YTaCo4B4 [P4/mmm], neutral vacant B site (4-fold site), periodic cell with 40 atoms by HSE06 -> density of electronic states g(E) within roughly 0.4 eV on either side of the Fermi level 0.356 states/eV per atom
Zr4Mo4CN7 [Pm] by GAM -> density of electronic states g(E) within roughly 0.4 eV on either side of the Fermi level 0.419 states/eV per atom
AuCu3Zn4 [P4/mmm], neutral Cu-on-Au antisite, periodic cell with 32 atoms by r²SCAN -> density of electronic states g(E) within roughly 0.4 eV on either side of the Fermi level 0.247 states/eV per atom
TaWSi [Pnma], neutral vacant W site, periodic cell with 24 atoms by r²SCAN -> density of electronic states g(E) within roughly 0.4 eV on either side of the Fermi level 0.458 states/eV per atom
Ca3Cu8Ga3 [P-1], neutral Ga-on-Cu antisite (next to 3 Ca, 3 Cu and 4 Ga), periodic cell with 28 atoms by r²SCAN -> density of electronic states g(E) within roughly 0.4 eV on either side of the Fermi level 0.388 states/eV per atom
Au8Ag3Ga2 [Cmmm], neutral vacant Ag site (12-fold site), periodic cell with 26 atoms by r²SCAN -> density of electronic states g(E) within roughly 0.4 eV on either side of the Fermi level 0.302 states/eV per atom
Ca2InBi5 [I4/mmm], neutral In-on-Bi antisite (next to 8 Bi and 4 Ca), periodic cell with 32 atoms by PBEsol -> density of electronic states g(E) within roughly 0.4 eV on either side of the Fermi level 0.489 states/eV per atom
Ru2PtCuAl2 [Cmmm], neutral Al vacancy, 24-atom cell by HISS -> density of electronic states g(E) within roughly 0.4 eV on either side of the Fermi level 0.484 states/eV per atom
Ni6In2BiSb [P-6m2], neutral vacant In site, periodic cell with 30 atoms by r²SCAN -> density of electronic states g(E) within roughly 0.4 eV on either side of the Fermi level 0.686 states/eV per atom
V3B2 [P4/mbm], Te substitutional on B, 1 out of 12 by OFR2 -> density of electronic states g(E) within roughly 0.4 eV on either side of the Fermi level 0.415 states/eV per atom
MnFe4Co [P3m1], neutral Mn-on-Co antisite, periodic cell with 54 atoms by PBEsol -> density of electronic states g(E) within roughly 0.4 eV on either side of the Fermi level 1.309 states/eV per atom
LaNiO3 [R-3c], vanadium substitutional on Ni, 12.5% V-doped by PBEsol (remark: doubtful) -> density of electronic states g(E) within roughly 0.4 eV on either side of the Fermi level 0.317 states/eV per atom
Au3CuIn2Sn6 [P-3m1] by HSE06 -> density of electronic states g(E) within roughly 0.4 eV on either side of the Fermi level 0.356 states/eV per atom
Ni2PtAuBi6 [Pm] by LDA -> density of electronic states g(E) within roughly 0.4 eV on either side of the Fermi level 0.474 states/eV per atom
Ba2Ga3Sn [Pmm2], neutral Sn-on-Ga antisite (next to 2 Ga and 1 Sn), periodic cell with 24 atoms by PBEsol -> density of electronic states g(E) within roughly 0.4 eV on either side of the Fermi level 0.478 states/eV per atom
CaMg8Al4 [C2/m] by LAK -> density of electronic states g(E) within roughly 0.4 eV on either side of the Fermi level 0.360 states/eV per atom
Y2PdAg [P4/mmm], neutral vacant Y site, periodic cell with 32 atoms by PBEsol -> density of electronic states g(E) within roughly 0.4 eV on either side of the Fermi level 0.728 states/eV per atom
CrAl2 [I41/amd] by optB86b-vdW -> density of electronic states g(E) within roughly 0.4 eV on either side of the Fermi level 0.689 states/eV per atom, degree of spin polarisation around EF 28.73 %, maximum local spin moment 2.298 Bohr magnetons
TiCu2Al [Fm-3m], Na substituting for Cu, 1 in 16 by HSE03 -> density of electronic states g(E) within roughly 0.4 eV on either side of the Fermi level 0.359 states/eV per atom
Sr2IrPdO6 [P-1], neutral interstitial Li atom, periodic cell with 30 atoms by r²SCAN+D3(BJ) -> density of electronic states g(E) within roughly 0.4 eV on either side of the Fermi level 0.224 states/eV per atom, degree of spin polarisation around EF -79.61 %, net spin magnetization integrated over the cell 7.999 Bohr magnetons, maximum local spin moment 1.169 Bohr magnetons
Y2PdGa [P4/mmm], Ge substitutional on Ga, 1 out of 8 by HSE06 -> density of electronic states g(E) within roughly 0.4 eV on either side of the Fermi level 0.442 states/eV per atom
Mg3Sc2Co2 [P2/m] by PBEsol -> density of electronic states g(E) within roughly 0.4 eV on either side of the Fermi level 0.770 states/eV per atom
Hf5Te4 [I4/m], Y substituting for Hf (12-fold site), 20% Y by r²SCAN+SOC -> density of electronic states g(E) within roughly 0.4 eV on either side of the Fermi level 0.673 states/eV per atom
La4Ga2Al [R-3m] by r²SCAN+rVV10 -> density of electronic states g(E) within roughly 0.4 eV on either side of the Fermi level 0.868 states/eV per atom
Ti2Nb2Ge7Si [C2], neutral vacant Nb site (next to 8 Ge and 2 Si), periodic cell with 24 atoms by PBEsol -> density of electronic states g(E) within roughly 0.4 eV on either side of the Fermi level 0.377 states/eV per atom
NiZnAs [F-43m], neutral As-on-Ni antisite, periodic cell with 24 atoms by BLYP -> density of electronic states g(E) within roughly 0.4 eV on either side of the Fermi level 0.359 states/eV per atom
Mg2ZrPt9 [P4/mmm], neutral vacant Mg site, periodic cell with 24 atoms by LDA -> density of electronic states g(E) within roughly 0.4 eV on either side of the Fermi level 0.793 states/eV per atom
MgCe2Si2 [P4/mbm] by PBEsol -> density of electronic states g(E) within roughly 0.4 eV on either side of the Fermi level 3.266 states/eV per atom, maximum local spin moment 0.499 Bohr magnetons [measured: ordered moment = 1.4 μB (for Ce, at 2 K, by neutron diffraction, on a single crystal)]
infinite-layer SrCuO2 [P4/mmm], Ga substituting for Cu, 1 in 8 by PBEsol -> density of electronic states g(E) within roughly 0.4 eV on either side of the Fermi level 0.156 states/eV per atom
NbO [Pm-3m], W substituting for Nb, 16.7% W by LDA -> density of electronic states g(E) within roughly 0.4 eV on either side of the Fermi level 0.466 states/eV per atom
Li3MgAl4 [P-4m2], neutral Mg-on-Al antisite (next to 4 Al and 8 Li), periodic cell with 32 atoms by r²SCAN (remark: doubtful) -> density of electronic states g(E) within roughly 0.4 eV on either side of the Fermi level 0.280 states/eV per atom
Ti2PdIn [P4/mmm] by SCAN+rVV10 -> density of electronic states g(E) within roughly 0.4 eV on either side of the Fermi level 1.098 states/eV per atom